Formula & Symmetry & Case & Functional & Remark & Result & expt. \\
\hline
YMoN₃(010) surface & Pmc2₁ & 11.8 Å slab & r2SCAN+D3(BJ) & - & calculated Eg (direct) 1.729 eV & - \\
Ga₂AlAsSe₃(010) surface & Cm & 7.7 Å slab & MGGAC & doubtful: the cells may differ in a second way, such as a distortion that only some of them made, so their differences needn't come from the stated change & calculated Eg (direct) 2.571 eV & - \\
CdZn₂Se₂Te(112̄0) surface & P3m1 & 4.2 Å slab & r2SCAN & - & calculated Eg (direct) 2.642 eV & - \\
SrZrSe3 & Pnma & - & HISS & - & calculated Eg (direct) 1.131 eV & - \\
KLiS(100) surface & P4/nmm & 8.5 Å slab & HSE06 & - & calculated Eg (direct) 3.269 eV & - \\
CaO & P63/mmc & (11-20) surface, 9.9 Å film & HSE06 & - & calculated Eg (direct) 3.654 eV & bulk CaO (phase not stated): smallest direct gap = 6.88 eV (2 K, at X) \\
Ca2NH & R-3m & (11-20) surface, 3.5 Å film & GW (G₀W₀@r2SCAN) & - & calculated Eg (direct) 2.505 eV & - \\
ordered Sb₂S₀.₅Te₂.₅ & Cm & freestanding sheet, 2 monolayers & rVV10 & - & calculated Eg (direct) 0.298 eV & - \\
SiSb2Te4 & R-3m & - & rev-vdW-DF2 & doubtful: the gap is so narrow that the bands may be crossed or inverted & calculated Eg (direct) 0.155 eV & - \\
CaZnPH(112̄0) surface & R3̄m & 9.9 Å slab & HSE06 & - & calculated Eg (direct) 1.916 eV & - \\
PdSnS(010) surface & Pca2₁ & 12.2 Å slab & HISS & doubtful: the k-points may have missed a band edge, or a crossing of bands & calculated Eg (direct) 0.660 eV & - \\
Nb₂Te₃(110) surface & P2₁/m & 9.5 Å slab & HISS & - & calculated Eg (direct) 0.733 eV & - \\
CuAsTe₃(100) surface & Cmc2₁ & 8.5 Å slab & r2SCAN & - & calculated Eg (direct) 0.421 eV & - \\
Ga2TeSe & C2/m & sheet, 3 layers & HSE12 & - & calculated Eg (direct) 1.821 eV; harmonic mean of the directional hole effective masses 3.379 m₀ & GaTe0.5Se0.5 (alloy, monoclinic, C2/m): band gap = 1.8 eV (nanostructure, photoluminescence) \\
Ag₂GeS₃ & Cc & - & HSEsol & - & calculated Eg (direct) 1.446 eV; harmonic mean of the directional hole effective masses 0.521 m₀ & Ag2GeS3 (Cmc21): smallest direct gap = 2.13 eV (powder, UV-vis diffuse reflectance) \\
ZnGaAsS & R3m & - & r2SCAN & - & calculated Eg (direct) 1.491 eV & - \\